Computed values

C10H8N8Pt [C2/c] | r²SCAN+rVV10 | calculated minimum vertical gap between the valence and conduction bands 2.07 eV | calculated band-gap energy (incl. SOC) 1.98 eV
LiTaCoGa [#216] | DFT-r2SCAN | calculated minimum vertical gap between the valence and conduction bands 1.63 eV | calculated band-gap energy (incl. SOC) 1.12 eV
V₅Se₂S₆ [#12] | DFT-r2SCAN | calculated minimum vertical gap between the valence and conduction bands 0.20 eV
ferroelectric LiNbO₃ [#161] | DFT-HSE06 | calculated minimum vertical gap between the valence and conduction bands 5.10 eV | calculated band-gap energy (incl. SOC) 4.99 eV; vs measured: smallest direct gap = 4.0 eV (single crystal, 298 K, direct transition), optical gap = 3.78 eV (single crystal, indirect, non-reduced crystal, optical absorption)
ScNiAs [F-43m] | DFT-HSE06 | calculated minimum vertical gap between the valence and conduction bands 1.63 eV | calculated band-gap energy (incl. SOC) 0.68 eV
C₇H₇N₁₃O₇ [#2] | DFT-HSE06 | calculated minimum vertical gap between the valence and conduction bands 3.34 eV | calculated band-gap energy (incl. SOC) 3.32 eV
Rb2MoBr5Cl [Fmm2] | DFT-HSE06 | calculated minimum vertical gap between the valence and conduction bands 1.29 eV
SrGe₂F₆ [#12] | DFT-HSE06 | calculated minimum vertical gap between the valence and conduction bands 5.48 eV | calculated band-gap energy (incl. SOC) 4.98 eV
Ba3Se4I2 [C2/c] | DFT-HSE06 | calculated minimum vertical gap between the valence and conduction bands 2.71 eV | calculated band-gap energy (incl. SOC) 2.49 eV | calculated direct gap E_g,dir with spin-orbit coupling included 2.67 eV
MoI₃ [#193] | DFT-HSE06 | calculated minimum vertical gap between the valence and conduction bands 2.81 eV
LiSr3SbO6 [R-3c] | DFT-HSE06 | calculated minimum vertical gap between the valence and conduction bands 5.41 eV | calculated band-gap energy (incl. SOC) 5.06 eV | calculated direct gap E_g,dir with spin-orbit coupling included 5.40 eV
sigma-Ni₂P₂O₇ | DFT-HSE06 | calculated minimum vertical gap between the valence and conduction bands 5.54 eV
TlBi2Cl7 [P-1] | DFT-HSE06 | calculated minimum vertical gap between the valence and conduction bands 4.33 eV | calculated band-gap energy (incl. SOC) 3.34 eV | calculated direct gap E_g,dir with spin-orbit coupling included 3.41 eV
Na2MnBr6 [P21/c] | r²SCAN+U+rVV10 | calculated minimum vertical gap between the valence and conduction bands 0.61 eV
K₅Ti₃F₁₄ [#128] | DFT-HSE06 | calculated minimum vertical gap between the valence and conduction bands 3.15 eV
Sr3Pr2UP6 [C2/m] | DFT-HSE06 (remark: 4f levels left out) | calculated minimum vertical gap between the valence and conduction bands 1.24 eV | calculated band-gap energy (incl. SOC) 1.08 eV | calculated direct gap E_g,dir with spin-orbit coupling included 1.13 eV
BaSe₃ [#63] | DFT-HSE06 | calculated minimum vertical gap between the valence and conduction bands 0.92 eV | calculated band-gap energy (incl. SOC) 0.91 eV; vs measured: BaSe3 (P-421m): smallest direct gap = 1.7 eV (powder, optical absorption edge), band gap = 1.6 eV (powder, optical absorption edge)
AuRhCl₄ [#15] | DFT-HSE06 | calculated minimum vertical gap between the valence and conduction bands 3.25 eV | calculated band-gap energy (incl. SOC) 3.00 eV | calculated direct gap E_g,dir with spin-orbit coupling included 3.09 eV
KHgSbBr₆ [#149] | DFT-HSE06 | calculated minimum vertical gap between the valence and conduction bands 3.26 eV | calculated band-gap energy (incl. SOC) 2.76 eV | calculated direct gap E_g,dir with spin-orbit coupling included 3.20 eV
CsNiScS₃ [#11] | DFT-HSE06 | calculated minimum vertical gap between the valence and conduction bands 1.36 eV
In₂Mo₂O₇(SeO₃)₂·H₂O [#15] | DFT-r2SCAN | calculated minimum vertical gap between the valence and conduction bands 3.57 eV
InSBr [#14] | DFT-HSE06 | calculated minimum vertical gap between the valence and conduction bands 3.22 eV | calculated band-gap energy (incl. SOC) 3.21 eV
Ga2AlN3 [Imm2] | DFT-HSE06 | calculated minimum vertical gap between the valence and conduction bands 3.77 eV | calculated band-gap energy (incl. SOC) 3.77 eV; vs measured: Ga2AlN3 (alloy, P63mc): band gap = 4.09 eV (film, photoluminescence peak)
Cr₃O₈ [#58] | DFT-HSE06 | calculated minimum vertical gap between the valence and conduction bands 1.54 eV
C₈H₁₂BGaIN₄S₂ [#12] | DFT-HSE06 | calculated minimum vertical gap between the valence and conduction bands 3.51 eV | calculated band-gap energy (incl. SOC) 3.37 eV | calculated direct gap E_g,dir with spin-orbit coupling included 3.48 eV
C₁₂H₁₃CdNO₆S₂ [#4] | DFT-HSE06 | calculated minimum vertical gap between the valence and conduction bands 4.96 eV | calculated band-gap energy (incl. SOC) 4.96 eV
Ra₂CdSb₂ [#72] | r²SCAN+rVV10 | calculated minimum vertical gap between the valence and conduction bands 0.88 eV | calculated band-gap energy (incl. SOC) 0.59 eV
Ba₃TeSe₂ [#71] | DFT-HSE06 | calculated minimum vertical gap between the valence and conduction bands 2.77 eV | calculated band-gap energy (incl. SOC) 2.29 eV | calculated direct gap E_g,dir with spin-orbit coupling included 2.56 eV
InNbCl₆ [#12] | DFT-HSE06 | calculated minimum vertical gap between the valence and conduction bands 2.45 eV | calculated band-gap energy (incl. SOC) 2.45 eV
Tl2HgBe2F8 [R-3m] | DFT-HSE06 | calculated minimum vertical gap between the valence and conduction bands 3.93 eV | calculated band-gap energy (incl. SOC) 3.86 eV | calculated direct gap E_g,dir with spin-orbit coupling included 3.92 eV
PdPt₃S₈ [#166] | DFT-HSE06 | calculated minimum vertical gap between the valence and conduction bands 1.27 eV | calculated band-gap energy (incl. SOC) 0.99 eV | calculated direct gap E_g,dir with spin-orbit coupling included 1.25 eV
double perovskite Ca₂MgIrO₆ | DFT-r2SCAN | calculated minimum vertical gap between the valence and conduction bands 0.47 eV | calculated band-gap energy (incl. SOC) 0.40 eV